Computed values

## Ge2 Pd6 Si1 in P3, No. 143, (0001) plane strained biaxially by +0.8%
MACE-MPA-0 (machine-learned potential) results
mean atomic volume: 15.2 Å3/atom

## Hf1 Sb2 Sr1 Te2 in P4mm, No. 99
WC results
mean atomic volume: 27.7 Å3/atom

## ordered Sn₁.₅Ge₁.₅N₄ in R3, No. 146
PET-OMAD-S (machine-learned potential) results
mean atomic volume: 13.1 Å3/atom

## Cl1 Mn2 N1 in P3m1, No. 156
DFT-PBEsol results
mean atomic volume: 12.5 Å3/atom

## ZnGeN₂ (zinc germanium nitride) in P2₁/c, No. 14, (001) plane strained biaxially by -0.75%
MACE-MPA-0 (machine-learned potential) results
mean atomic volume: 12.3 Å3/atom
observed: unstrained ZnGeN2 (Pna21): volume 11.40 Å³/atom (diffraction)

## Al1 B1 In2 N4 in Pm, No. 6
DFT-PBE results
mean atomic volume: 12.1 Å3/atom

## Al₂CO (aluminum monoxycarbide) in P6̄m2, No. 187, at a pressure of 9 GPa
SevenNet-0+D3(BJ) (machine-learned potential) results
mean atomic volume: 10.0 Å3/atom

## ordered Sn₀.₁₂₅Si₀.₃₇₅Ge₀.₅ in R3m, No. 160, (0001) plane strained biaxially by -0.75%
GFN1-xTB (tight binding) results
mean atomic volume: 24.0 Å3/atom